DFT results

1. YSc2In3N6 [Cm]: HSE06 calculated largest spacing between adjacent energy levels near the Fermi level 2.065 eV, calculated energy separation between the highest filled and lowest empty states 2.065 eV
2. HgInAsSe [R3m]: HISS calculated largest spacing between adjacent energy levels near the Fermi level 0.528 eV, calculated energy separation between the highest filled and lowest empty states 0.528 eV
3. Sr3CaHf4O12 [Pm]: vdW-DF3-opt2 calculated largest spacing between adjacent energy levels near the Fermi level 4.291 eV, calculated energy separation between the highest filled and lowest empty states 4.291 eV
4. KAuCl4 [P21/c], Mg substitutional on Au (site 1 of 2), 1/4 substitution: HSE06 calculated largest spacing between adjacent energy levels near the Fermi level 2.590 eV, calculated energy separation between the highest filled and lowest empty states 2.365 eV, net μ_spin per cell 1 μ_B, largest on-site spin moment 0.438 μ_B
5. CsFeMo2O8 [P-3], neutral antisite Fe on the Mo sublattice, 36-atom supercell: GW (G0W0 from r2SCAN) (remark: not the ground state) calculated largest spacing between adjacent energy levels near the Fermi level 3.133 eV, calculated energy separation between the highest filled and lowest empty states 3.133 eV
6. Co2Mn3O8 [C2/m], neutral Mn vacancy defect (site 1 of 2), 26-atom supercell: HISS calculated largest spacing between adjacent energy levels near the Fermi level 3.010 eV, calculated energy separation between the highest filled and lowest empty states 3.010 eV, net μ_spin per cell 1 μ_B, largest on-site spin moment 3.123 μ_B
7. Cd2HgSeTe2 [P3m1]: M05-2X calculated largest spacing between adjacent energy levels near the Fermi level 2.978 eV, calculated energy separation between the highest filled and lowest empty states 2.978 eV
8. Zr3S2Se3Te, neutral antisite Se on the Zr sublattice (next to 1 S, 4 Se and 1 Te) in a sheet, 27-atom supercell: HSE06 calculated largest spacing between adjacent energy levels near the Fermi level 0.898 eV, calculated energy separation between the highest filled and lowest empty states 0.898 eV
9. Sn4PtS9Se [Cm]: rev-vdW-DF2 calculated largest spacing between adjacent energy levels near the Fermi level 0.753 eV, calculated energy separation between the highest filled and lowest empty states 0.753 eV
10. LaInO3 [P63/mmc], Ba substitutional on La, 1/6 substitution: DD-r2SCANH (remark: doubtful: the k-mesh, or the interpolation on it, may be too coarse) calculated largest spacing between adjacent energy levels near the Fermi level 3.758 eV, calculated energy separation between the highest filled and lowest empty states 0.000 eV
11. Cd2ZnS2Se [R3], Te substitutional on Se (next to 4 Cd), 1/4 substitution: HSE06 calculated largest spacing between adjacent energy levels near the Fermi level 1.671 eV, calculated energy separation between the highest filled and lowest empty states 1.671 eV
12. open-framework Si (Si24) [Cmcm], Be substituting for Si (site 3 of 3), 1 in 36: HSE06 calculated largest spacing between adjacent energy levels near the Fermi level 0.316 eV, calculated energy separation between the highest filled and lowest empty states 0.000 eV; vs experiment: undoped Si (Si24, Cmcm): band gap = 1.35 eV (quasi-direct)
13. SrTiO3 [Imma], Ni substitutional on Ti, 1/6 substitution: PBEsol calculated largest spacing between adjacent energy levels near the Fermi level 0.639 eV, calculated energy separation between the highest filled and lowest empty states 0.639 eV; vs experiment: undoped SrTiO3 (perovskite): band gap = 3.2 eV (approximate value)
14. gamma-InSe [R3m], Ta substituting for In (site 2 of 2), 1 in 14: BEEF-vdW (remark: doubtful) calculated largest spacing between adjacent energy levels near the Fermi level 0.619 eV; vs experiment: undoped InSe (R3m): band gap = 1.26 eV (300 K, Photoluminescence)
15. GaAl5P5As [Pm], Ge substitutional on P (site 3 of 5), 1/10 substitution: SCAN+rVV10 calculated largest spacing between adjacent energy levels near the Fermi level 0.907 eV, calculated energy separation between the highest filled and lowest empty states 0.000 eV
16. Ca2LaRuO6 [Pc], Sr substitutional on Ca (6-fold site), 1/8 substitution: TM (remark: not the ground state) calculated largest spacing between adjacent energy levels near the Fermi level 0.652 eV, calculated energy separation between the highest filled and lowest empty states 0.652 eV
17. Hf2Sn3S4Se6 [P3m1]: HSEsol calculated largest spacing between adjacent energy levels near the Fermi level 1.029 eV, calculated energy separation between the highest filled and lowest empty states 1.029 eV
18. hawleyite (CdS), Pt substitutional on Cd, 1/16 substitution: SCAN calculated largest spacing between adjacent energy levels near the Fermi level 0.426 eV, calculated energy separation between the highest filled and lowest empty states 0.000 eV; vs experiment: undoped CdS (sphalerite, F-43m): band gap = 2.42 eV (298 K)
19. LaScGeO5 [C2/c]: GW (G0W0 from r2SCAN) calculated largest spacing between adjacent energy levels near the Fermi level 6.266 eV, calculated energy separation between the highest filled and lowest empty states 6.266 eV
20. Mg2Cd4Se5Te [P3m1]: LDA calculated largest spacing between adjacent energy levels near the Fermi level 0.216 eV, calculated energy separation between the highest filled and lowest empty states 0.216 eV
21. anatase (TiO2), Ge substitutional on Ti, 1/18 substitution: HSE06 calculated largest spacing between adjacent energy levels near the Fermi level 3.812 eV, calculated energy separation between the highest filled and lowest empty states 3.812 eV; vs experiment: undoped TiO2 (anatase, I41/amd): band gap = 3.21 eV
22. InGeO3 [P-31m]: HSE06 calculated largest spacing between adjacent energy levels near the Fermi level 2.731 eV, calculated energy separation between the highest filled and lowest empty states 2.731 eV
23. InGa2AlAs4 [Pmm2]: GAM calculated largest spacing between adjacent energy levels near the Fermi level 0.581 eV, calculated energy separation between the highest filled and lowest empty states 0.581 eV
24. Zr3GeO8 [I-42m]: M06-SX calculated largest spacing between adjacent energy levels near the Fermi level 6.357 eV, calculated energy separation between the highest filled and lowest empty states 6.357 eV
25. CsHS [I4/m], Sb substitutional on S, 1/8 substitution: PBEsol (remark: doubtful) calculated largest spacing between adjacent energy levels near the Fermi level 1.910 eV, calculated energy separation between the highest filled and lowest empty states 0.000 eV
26. Sr3V2O8 [R-3m], Ce substituting for Sr (6-fold site), 1 in 6: HSE06 (remark: doubtful) calculated largest spacing between adjacent energy levels near the Fermi level 2.133 eV; vs experiment: undoped Sr3V2O8 (R-3m): band gap = 3.45 eV (powder, 295 K, UV-visible diffuse reflectance)
27. MgB4 [Pnma]: evGW0@r2SCAN calculated largest spacing between adjacent energy levels near the Fermi level 0.728 eV, calculated energy separation between the highest filled and lowest empty states 0.728 eV
28. SrBi2HfO6 [R3], As substitutional on Bi (site 2 of 2), 1/6 substitution: revTPSS calculated largest spacing between adjacent energy levels near the Fermi level 2.639 eV, calculated energy separation between the highest filled and lowest empty states 2.639 eV
29. Sc3Al3N2O6 [C2/m], Mn substitutional on Sc (4-fold site), 1/6 substitution: AM05 calculated largest spacing between adjacent energy levels near the Fermi level 1.266 eV, calculated energy separation between the highest filled and lowest empty states 0.284 eV
30. In4Al2P3As3 [P3m1], Si substitutional on Al (site 1 of 2), 1/8 substitution: HSEsol (remark: doubtful) calculated largest spacing between adjacent energy levels near the Fermi level 0.463 eV, net μ_spin per cell 0.000 μ_B, largest on-site spin moment 0.000 μ_B
31. PdFeCl4 [I-4], Al substituting for Fe, 1 in 4: HSE06 calculated largest spacing between adjacent energy levels near the Fermi level 1.516 eV, calculated energy separation between the highest filled and lowest empty states 1.516 eV, net μ_spin per cell 11 μ_B, largest on-site spin moment 3.973 μ_B
32. LiLa2FeO6 [R-3], Mg substitutional on Fe, 1/4 substitution: HSE06 (remark: not the ground state) calculated largest spacing between adjacent energy levels near the Fermi level 0.874 eV, calculated energy separation between the highest filled and lowest empty states 0.785 eV, net μ_spin per cell 6 μ_B, largest on-site spin moment 2.747 μ_B